Simulation summary

Q: What does DFT (PBEsol) give for the (1 1 0) CaSO$_4$ surface (space group F-43m) (12.0 Å film)?
A: The surface energy σ is 0.17 J m-2.

Task: estimate the DFT-LDA result for the (11-20) surface of Ti2SiGe (space group P-6m2) (5.2 Å film).
Answer: workfunction 3.80 eV

Task: estimate the DFT (PBE) result for rock-salt SmO.
Answer: maximum atom-resolved spin moment 5.617 μ_B

Task: estimate the DFT (PBEsol) result for the (110) surface of Co2ZnSn (space group P4/mmm) (6.4 Å film).
Answer: workfunction 4.70 eV

Task: estimate the r2SCAN meta-GGA result for a neutral W vacancy (site 2 of 2) in W$_2$ZnMgO$_8$ (space group P2) (24-atom cell, from the pure elements).
Answer: formation energy 17.96 eV

Task: estimate the WC result for S incorporated on the N sublattice (site 3 of 4) in α-Si$_3$N$_4$ (1 in 16).
Answer: M$_{tot}$ per cell 1 μ_B and maximum atom-resolved spin moment 0.375 μ_B

Task: estimate the MACE-MPA-0+D3(BJ) (machine-learned potential) result for a neutral O interstitial defect in AlSc$_3$N$_4$ (space group Pm-3m) (32-atom cell, from the pure elements).
Answer: formation energy 0.38 eV

Task: estimate the r2SCAN+D3(BJ) result for a sheet of Mo$_3$S$_4$SeTe (space group Cm) (3 layers).
Answer: average nearest-neighbour interatomic distance 2.444 angstrom, thickness t measured between outermost atomic centres 16.71 angstrom and mean interlayer distance 6.510 angstrom

Q: What does r2SCAN meta-GGA give for the (11-20) H$_2$Cd$_2$O$_2$BrCl surface (space group P3m1) (5.5 Å film)?
A: The EA is 3.95 eV.

Task: estimate the PET-OMAD-S (machine-learned potential) result for the (010) surface of In2GaAlAs4 (space group Cm) (4.2 Å film).
Answer: surface energy σ 0.53 J m-2

Task: estimate the DFT (PBEsol) result for Cl substituting for O (site 3 of 4) in Mg3ZnO4 (space group Pmm2) (1 in 16).
Answer: unit-cell parameter a 3.551 angstrom, b-axis lattice constant 4.326 angstrom, lattice parameter c 6.125 angstrom, doped-site bond distance d$_{avg}$, averaged over the 5 nearest neighbours 2.380 angstrom and ΔV$_{atom}$/V$_{atom}$ 5.718 %

Q: What does r2SCAN meta-GGA give for a neutral P vacancy in In$_4$AsP$_3$ (space group P-43m) (32-atom cell)?
A: The M$_{tot}$ per cell is 0.916 μ_B and the maximum atom-resolved spin moment is 0.057 μ_B.

Q: What does DFT (PBEsol) give for D022 TiAl3 (space group I4/mmm)?
A: The volume is 15.6 Å3/atom.

Task: estimate the HSE06@PBE result for a sheet of 1T-HfSe$_2$ (space group P-3m1) (4 layers).
Answer: calculated minimum direct energy gap 2.328 eV
As measured, bulk HfSe2 (1T, P-3m1) has a smallest direct gap of 2.02 eV (reflectivity).

Q: What does HSE06@PBE give for Zr$_4$Y$_3$LaO$_{14}$ (space group R-3m)?
A: The calculated band gap is 4.89 eV.

Q: What does PW91 give for PtNiGeSi (space group P21/m)?
A: The near-Fermi-level density of states (DOS, window half-width ≈ 0.2 eV) is 0.371 states/eV per atom.